With r²SCAN, we obtain for the CaW2O6 (001) surface [#31] (2 O termination above O) an average surface formation energy of 1.51 J m⁻² and an isotropic part of the mean tensile surface stress of 0.5 N/m.

Calculations on N on S's site in Cu2MgSiSe2S2 [Fmm2] (in the growth that favours it most) with r2SCAN with HSE06 band edges yield an energy of defect formation with the Fermi level at the gap centre of 1.95 eV.

With r2SCAN+rVV10 with HSE06 band edges, we obtain for interstitial N in β-ZrNBr (in the growth that favours it most) (remark: further charges may be stable) an energy of defect formation with the Fermi level at the gap centre of 4.16 eV.

Calculations on PrTe2Se [#63] with r2SCAN+rVV10 yield an average volume per atom of 29 Å³ per atom. Measurements on it find a volume of 28.43 Å³/atom (diffraction).

With r²SCAN, we obtain for YZn3N3 [#194] a ΔE_f of -0.6 eV atom⁻¹.

Calculations on P on the Zn site in chalcopyrite ZnSiP2 [#122] with HSE yield a (0/-) CTL above the VBM of 1.56 eV and a (0/-) CTL below the CBM of 0.43 eV.

Calculations on Al on Zn's site next to Hf on In's site in InGaZnO4 [P2/m] (an ordered alloy) with PBE0 yield a binding energy of the complex for Al_Zn^+ + Hf_In^+ → (Al_Zn–Hf_In)^2+ (> 0 is attractive) of -0.19 eV.

With r2SCAN+rVV10 with HSE06 band edges, we obtain for a Tb-on-La substitution in KLaS2 [#166] (in the growth that favours it most) a formation energy at the VBM for charge state +2 of -0.22 eV, a formation energy at the VBM for charge state +1 of -0.20 eV and a formation energy at the VBM for charge state 0 of 0.14 eV.

Calculations on V on Zr's site in Ba2ZrS4 [I4/mmm] (in the growth that favours it most) with r2SCAN+rVV10 with HSE06 band edges (remark: The perfect crystal gains by a distortion that a defect or a carrier set off in another calculation, so it is probably unstable at 0 K, and these numbers are for the undistorted form) yield an energy of defect formation with the Fermi level at the gap centre of 0.64 eV.

Calculations on the SrMg4Pd (100) surface [#51] (a half-occupied layer of Mg termination above Mg and SrMgPd) with r²SCAN yield a vacuum work function of 3.3 eV.

With r²SCAN, we obtain for the Y5Mg4Pd (101) surface [#123] (YMg termination above YMg and YPd) an outward displacement of the outermost Mg atoms relative to the slab centre of 0.13 Å and an outward displacement of the outermost Y atoms relative to the slab centre of -0.14 Å.

With HSE, we obtain for interstitial O in K2Na4Be2O5 [#136] (remark: further charges may be stable) a (0/2-) CTL above the VBM of 2.65 eV and a (0/2-) CTL below the CBM of 1.49 eV.

Calculations on a complex of H at an interstitial site and a Sn-on-Ga substitution in cubic GaAs with r²SCAN yield a binding energy of the complex for Sn_Ga^+ + H_i^+ → (Sn_Ga–H_i)^2+ (> 0 is attractive) of -0.35 eV and a binding energy of the complex for Sn_Ga^+ + H_i^- → (Sn_Ga–H_i)^0 (> 0 is attractive) of 0.58 eV.

Calculations on the (10-11) surface of Cu2GaAlO4 [P-3m1] (ending in half a plane of Ga over O, from the bulk band edges) with r²SCAN yield a valence band maximum below the vacuum level of 4.4 eV.

With HSE, we obtain for a complex of an In vacancy and a Mg-on-In substitution in bixbyite In2O3 (remark: Mg_In–v_In(+2) can rearrange into a lower defect; the host may rearrange around Mg_In–v_In(+2); the host may rearrange around Mg_In–v_In(+1)) a (2+/+) CTL above the VBM of 0.48 eV and a (2+/+) CTL below the CBM of 2.13 eV.

With DD-RSH-CAM, we obtain for a Be-on-Hf substitution in o-HfO2 [#29] a (0/2-) CTL above the VBM of 2.23 eV and a (0/2-) CTL below the CBM of 4.96 eV.

Calculations on a P-on-N substitution in SiN2 [#205] (in equilibrium with the phases into which the crystal would decompose) with r2SCAN with HSE06 band edges (remark: further charges may be stable) yield a formation energy at the VBM for charge state +2 of 4.64 eV, a formation energy at the VBM for charge state +1 of 5.03 eV and a formation energy at the VBM for charge state 0 of 5.90 eV.

With r²SCAN, we obtain for the double perovskite Sr2MgReO6 (101) surface (Mg termination above O) a vacuum work function of 2.5 eV.

Calculations on the TiBi2 (001) surface [#70] (2 Bi termination above Bi and, on the other side, Bi termination above 2 Ti) with r²SCAN yield an average surface formation energy of 0.67 J m⁻² and an isotropic part of the mean tensile surface stress of 2.3 N/m.

Calculations on F on S's site in RuPS [P21/c] with r2SCAN with HSE06 band edges yield a spectral width of the emission at T = 300 K (e⁻ capture, initial q = +1) of 0.27 eV.

With r2SCAN+rVV10, we obtain for C6H6CdN10O2S [#2] an exfoliation energy (E_exf) of 14.6 meV/Å², an exfoliation energy E_exf of 19 meV/atom, a monolayer ionization energy of 5.55 eV and a 1L electron affinity of 2.31 eV.

Calculations on a complex of a Mg-on-Si substitution and a B-on-Si substitution in beta-Si3N4 with r²SCAN yield an E_rel (lowest found at r = 3.89 Å, q = -3, zero at the nearest pair) of -0.12 eV.

With r²SCAN, we obtain for the (10-11) surface of Sc4N3 [R-3m] (ending in Sc over N, Sc, Sc, N and N) a mean tensile surface stress (τ_11 + τ_22)/2 of 1.9 N/m.

Calculations on a random solid solution of Ni0.25Zn0.75Pt [#123] with r²SCAN yield an average first-neighbour Ni–Ni interatomic distance of 2.78 Å, an average first-neighbour Ni–Zn interatomic distance of 2.79 Å, an average first-neighbour Ni–Pt interatomic distance of 2.64 Å, an average first-neighbour Zn–Zn interatomic distance of 2.85 Å and an average first-neighbour Zn–Pt interatomic distance of 2.65 Å.